| Compound | Symmetry | Method | Finite-temperature volume V at 300 K (DFT-PBEsol, vibrations included) [Å^3/atom] | experiment |
|---|---|---|---|---|
| Hf2NbB4N | P6_3/mmc, no. 194 | PBEsol, at 300 K with vibrations | 10.01 | - |
| lutetium thorium sulfide Lu2ThS4 | P2/m, no. 10 | PBEsol, at 300 K with vibrations | 23.06 | - |
| Cs2NaIrF6 | Fm-3m | PBEsol, at 300 K with vibrations | 17.11 | - |
| KOH·2H2O | P4mm, no. 99 | PBEsol, at 300 K with vibrations | 9.50 | - |
| thallium tantalum selenide | I-43m, no. 217 | PBEsol, at 300 K with vibrations | 30.52 | - |
| sodium niobium oxide NaNb3O6 | Immm, no. 71 | PBEsol, at 300 K with vibrations | 11.92 | - |
| Th2TiGeO8 | I-4m2, no. 119 | PBEsol, at 300 K with vibrations | 14.53 | - |
| CsWSbO6 | Ima2, no. 46 | PBEsol, at 300 K with vibrations | 15.43 | - |
| CsKSrWO5 | P4/nmm, no. 129 | PBEsol, at 300 K with vibrations | 17.53 | - |
| Lu3TaO4N2 | P1, no. 1 | PBEsol, at 300 K with vibrations | 13.43 | - |
| Ba2SrWO6 | C2/m | PBEsol, at 300 K with vibrations | 15.68 | - |
| rubidium lutetium fluoride RbLuF4 | P2_1/m, no. 11 | PBEsol, at 300 K with vibrations | 14.58 | - |
| K2SrP4O12 | I-4 | PBEsol, at 300 K with vibrations | 15.31 | volume 14.74 Å³/atom (296 K, diffraction) |
| silicon dioxide | I-42d, no. 122 | PBEsol, at 300 K with vibrations | 11.26 | SiO2 (P3221): volume 12.56 Å³/atom (diffraction) |
| scandium platinum germanide ScPtGe | Pnma, no. 62 | PBEsol, at 300 K with vibrations | 17.30 | - |
| lanthanum rhodium germanide LaRhGe3 | I4mm, no. 107 | PBEsol, at 300 K with vibrations | 19.59 | - |